DFT results

With r2SCAN, we obtain for the (101) surface of beta-copper(I) tetraiodomercurate(II) (10.8 Å film) an electron affinity of 4.15 eV.
With PBEsol, we obtain for Ta3CN2 (010) [Amm2] (4.6 Å film) a mean distance to the nearest neighbour of 2.015 Å, a distance between the film's outermost nuclei of 3.501 Å and a shortest distance between two atoms of 1.996 Å.
Calculations on a two-dimensional crystal of SO6I2 [C2/c] (2 layers) with PBE+D3(BJ) yield a mean distance to the nearest neighbour of 1.720 Å, a height between the outermost atoms of 6.053 Å and a mean spacing of the layers of 4.215 Å.
Calculations on the neutral Cu interstitial in MoSi3C4 [P3m1] (32-atom cell, from the pure elements) with MACE-MPA-0 (machine-learned potential) yield a formation energy of 2.67 eV.
Calculations on cadmium telluride with SevenNet-l3i5+D3(BJ) (machine-learned potential) yield a volume of 34.7 Å³ per atom. When it is measured, the volume is 34.01 Å³/atom (diffraction).
With PBEsol, we obtain for h-zirconium ruthenium phosphide (10-10) (22.2 Å film) a density of states within about 0.2 eV of the Fermi level of 0.644 states/eV per atom.
With r2SCAN, we obtain for Ge3SSeTe (010) [Cm] (10.0 Å film) an electron affinity of 4.28 eV.
Calculations on ScHf2Zr2AlN2 [P3m1] with r2SCAN yield a density of states within about 0.4 eV of the Fermi level of 0.591 states/eV per atom.
Calculations on FeNi2 (110) [I4/mmm] (5.3 Å film) with AM05 (remark: doubtful: it includes the strain energy of another functional's geometry) yield a surface energy of 2.94 J/m².
With r2SCAN, we obtain for the (11-20) surface of HgZnSeTe [P3m1] (8.6 Å film) a theoretical smallest direct gap of 1.410 eV.
Calculations on LaIrP [I41md] with PET-OMat-S (machine-learned potential) yield a formation energy of -1.19 eV per atom.
Calculations on B substituting for C in magnesite (MgCO3) [R-3c] (25% B) with PBE yield a net spin moment of the cell of 0.998 μB and a largest spin moment on one atom of 0.265 μB.
Calculations on a neutral Si-on-Mo antisite in MoCoSi [F-43m] (24-atom cell) with revPBE (remark: doubtful) yield a density of states within about 0.4 eV of the Fermi level of 0.881 states/eV per atom.
Calculations on PbGeSi6C6Sn2 [Pm] with PET-OMAD-S (machine-learned potential) (remark: doubtful: the cell and its end members may not have kept one structure) yield an energy of mixing from GeSi3C3Sn and PbSi3C3Sn in the Pm structure of 21.68 meV/atom.
With PBE, we obtain for Bi replacing Si (next to 4 C) in ordered Si1.5Ge0.5C [I-4m2] (1 in 15) a density of states within about 0.4 eV of the Fermi level of 0.240 states/eV per atom.
Calculations on ordered Al0.25Ga0.75Sb [P-43m] with PBE (remark: doubtful: the gap is so narrow that the bands may be crossed or inverted) yield a theoretical band gap of 0.11 eV.
With PBEsol, we obtain for PdZnAl (110) [F-43m] (10.4 Å film) a mean distance to the nearest neighbour of 2.496 Å, a distance between the film's outermost nuclei of 8.474 Å and a shortest distance between two atoms of 2.475 Å.
Calculations on Cd2Hg6SeSTe6 [R3m] with Stillinger-Weber (force field) yield a volume of 31.8 Å³ per atom.
With PBEsol, we obtain for Pt2Ga3 (0001) [P-3m1] (5.2 Å film) a mean distance to the nearest neighbour of 2.585 Å, a distance between the film's outermost nuclei of 3.489 Å and a shortest distance between two atoms of 2.571 Å.
Calculations on a sheet of ZrPtS2Se2 [Pm] (1 layer) with rev-vdW-DF2 yield a formation energy of -0.83 eV per atom.
With LDA, we obtain for Sn2CGe [R3m] (remark: doubtful) a mean Fermi velocity of 4.585 10⁵ m/s.
Calculations on Co replacing Ru in RuAsP [Pmn21] (1 in 8) with PBE yield a largest spin moment on one atom of 0.617 μB.
With PBE+D3, we obtain for Mg2AsI (11-20) [R3m] (4.5 Å film) an ionization energy of 5.31 eV.
Calculations on a neutral Bi monovacancy in bismuth antimonate [Cmmm] (24-atom cell, from the pure elements) with AM05 (remark: doubtful: it includes the strain energy of another functional's geometry) yield a formation energy of 5.07 eV.